DFT results

Q: What does hybrid DFT (HSE06) give for tetragonal Na<sub>2</sub>CaSbH (P4/mmm, #123)?
A: The formation energy is -0.64 eV per atom.

Task: estimate the PBEsol, Reuss's bound at 300 K result for hexagonal YCuSi (P6<sub>3</sub>/mmc, #194).
Answer: Reuss bulk modulus at 300 K by PBEsol 94 GPa

Task: estimate the DFT (r2SCAN) result for tetragonal PtGe<sub>2</sub>O<sub>6</sub> (P4<sub>2</sub>/mnm, #136).
Answer: calculated least direct gap 1.99 eV

Q: What does DFT (r2SCAN) give for triclinic V<sub>4</sub>MoO<sub>13</sub> (P1, #1)?
A: The net magnetic moment is 0.00 μB per atom.

Task: estimate the DFT (r2SCAN) result for orthorhombic LiTi<sub>4</sub>Si<sub>4</sub> (Immm, #71).
Answer: highest vibration at Γ, without the longitudinal shift 585 cm⁻¹, lowest optical vibration 84 cm⁻¹ and root-mean-square frequency of the vibrations 305 cm⁻¹

Q: What does DFT (r2SCAN) give for cubic Mn<sub>2</sub>AuZn (Fm-3m, #225)?
A: The largest atomic moment is 4.07 μB, the magnetisation is 0.00 T, the size of the spin polarisation at Fermi level is 0.0 % and the lead of parallel spins over the best other order is -17 meV per magnetic atom.

Task: estimate the hybrid DFT (HSE06) result for TiP2O6F2 (P-3m1).
Answer: calculated least direct gap 4.03 eV

Task: estimate the DFT (r2SCAN) result for Co2TeO6 (P-31m).
Answer: density 6.77 g/cm³, energy above competing phases 57 meV/atom and cohesive energy 4.33 eV/atom

As measured, Cs2NaInF6 (Fm-3m) has a volume of 17.65 Å³/atom (diffraction).
Q: What does hybrid DFT (HSE06) give for Cs<sub>2</sub>NaInF<sub>6</sub> double perovskite?
A: The volume is 18.1 Å³ per atom.

Task: estimate the DFT (r2SCAN) result for orthorhombic LiAlI<sub>4</sub> (Pmn2<sub>1</sub>, #31).
Answer: electronic permittivity 3.75

Task: estimate the DFT (r2SCAN) result for cubic Pt<sub>3</sub>CuAl<sub>8</sub> (Pm-3m, #221).
Answer: net magnetic moment 0.00 μB per atom

Q: What does DFT (r2SCAN) give for monoclinic KGeIF<sub>2</sub> (P2<sub>1</sub>/m, #11)?
A: The net magnetic moment is 0.00 μB per atom.

Q: What does r²SCAN+rVV10 give for BaHf2SnO6 (R3m)?
A: The calculated band gap is 3.68 eV.

Task: estimate the a calculation of effective masses (r²SCAN on HSE06's structure, without spin-orbit coupling) result for alpha-Li<sub>3</sub>BN<sub>2</sub>.
Answer: hole mass in the lightest direction 0.99 mₑ, holes' distance to the next band at their edge 0.00 eV, least vertical distance from the electrons' band to the next, near its edge, in r2SCAN 0.00 eV and holes' least distance to the next band, among the states near their edge 0.00 eV

Task: estimate the DFT (r2SCAN) result for RbAuS (Cmcm) (remark: without LO-TO splitting).
Answer: highest zone-center phonon frequency 325 cm⁻¹

Q: What does a learned potential, quasi-harmonic to first order, on a structure that the potential relaxed and DFT didn't give for orthorhombic Lu<sub>2</sub>ScPd<sub>3</sub>As<sub>3</sub> (Amm2, #38)?
A: The thermal expansion along c at 300 K by a learned potential is 16.1 10⁻⁶/K.

Q: What does r²SCAN+rVV10 give for RbPbI3 (Pnma)?
A: The volume is 42.3 Å³ per atom.

Task: estimate the r²SCAN+rVV10 result for Cs2NaYH6 (Fm-3m).
Answer: density 3.31 g/cm³ and cohesive energy 2.51 eV/atom

Q: What does r²SCAN, from the optical spectrum give for SrPt2Si2 (P4/nmm)?
A: The plasma energy of the free electrons is 4.95 eV.

Q: What does r²SCAN+U+rVV10 give for Na2VBr2Cl2 (Cmmm)?
A: The density is 3.16 g/cm³ and the energy above competing phases is 13 meV/atom.

Q: What does DFT (r2SCAN) give for cubic LiRhPtGe (F-43m, #216)?
A: The volume is 13.1 Å³ per atom.

Q: What does DFT (r2SCAN) give for BiI2Br (Imm2)?
A: The electron mass in the lightest direction is 0.09 mₑ, the density-of-states mass of the electrons is 1.39 mₑ, the electrons' distance to the next band at their edge is 2.02 eV, the electrons' least distance to the next band, among the states near their edge is 1.83 eV, the hole mass in the lightest direction is 1.02 mₑ and the hole mass in the heaviest direction is 2.26 mₑ.

Task: estimate the r²SCAN+rVV10 result for monoclinic ZrSe<sub>2</sub>Cl<sub>2</sub> (C2/m, #12).
Answer: calculated least direct gap 1.17 eV

Q: What does the Bethe-Salpeter equation (on r²SCAN's bands) give for HAsO2 (P21/c)?
A: The binding energy of the lowest singlet exciton by the Bethe-Salpeter equation is 1.005 eV, the height of the first bright exciton above the lowest singlet is 41 meV, the separation of the lowest singlet from the first that isn't dark is 41 meV, the total oscillator strength of the first bright exciton is 4.06 per nm³, the best-polarised oscillator strength of the first bright exciton is 12.2 per nm³ and the height of the lowest singlet exciton above the lowest triplet is 634.7 meV.

Task: estimate the r²SCAN+rVV10 result for monoclinic SnC<sub>2</sub>O<sub>4</sub> (C2/c, #15).
Answer: density 3.68 g/cm³, energy above competing phases 170 meV/atom and cohesive energy 5.59 eV/atom

Q: What does r²SCAN with independent particles and r²SCAN's gap, where absorption reaches 1 per μm give for chalcopyrite MgSnP<sub>2</sub>?
A: The photon energy at which absorption reaches 1 per μm is 1.87 eV.

Q: What does r²SCAN+rVV10 give for cubic Sc<sub>3</sub>BeN (Pm-3m, #221)?
A: The net magnetic moment is 0.00 μB per atom.

Q: What does hybrid DFT (HSE06) give for triclinic CsSnTaS<sub>5</sub> (P1, #1)?
A: The calculated band gap is 2.38 eV.

Task: estimate the a learned potential, Reuss's bound at 300 K, on a structure that the potential relaxed and DFT didn't result for Ir5Cu2SiB2 (P4/mbm).
Answer: Reuss bulk modulus at 300 K by a learned potential 270.4 GPa

Q: What does r²SCAN+rVV10 with independent particles and HSE06's gap, where absorption reaches 1 per μm give for orthorhombic NaBaCuO<sub>3</sub> (Cmcm, #63) (remark: by direct transitions alone, 0.06 eV above the indirect gap)?
A: The photon energy at which absorption reaches 1 per μm is 1.77 eV.

Q: What does PBEsol, quasi-harmonic to first order give for orthorhombic NiSi<sub>2</sub>P<sub>3</sub> (Imm2, #44)?
A: The mean linear thermal expansion at 300 K by PBEsol is 3.1 10⁻⁶/K, the mean linear thermal expansion from 300 to 1000 K by PBEsol is 4.4 10⁻⁶/K, the mean Grüneisen parameter at 300 K by PBEsol is 0.52 and the thermal pressure coefficient at 300 K by PBEsol is 1.05 MPa/K.

Task: estimate the a learned potential, quasi-harmonic to first order, on a structure that the potential relaxed and DFT didn't result for tetragonal Nb<sub>5</sub>GaSb<sub>2</sub> (I4/mcm, #140).
Answer: mean linear thermal expansion at 300 K by a learned potential 8.0 10⁻⁶/K, mean linear thermal expansion from 300 to 1000 K by a learned potential 8.4 10⁻⁶/K, mean Grüneisen parameter at 300 K by a learned potential 1.92, thermal pressure coefficient at 300 K by a learned potential 4.14 MPa/K, thermal expansion along a at 300 K by a learned potential 6.4 10⁻⁶/K and thermal expansion along b at 300 K by a learned potential 6.4 10⁻⁶/K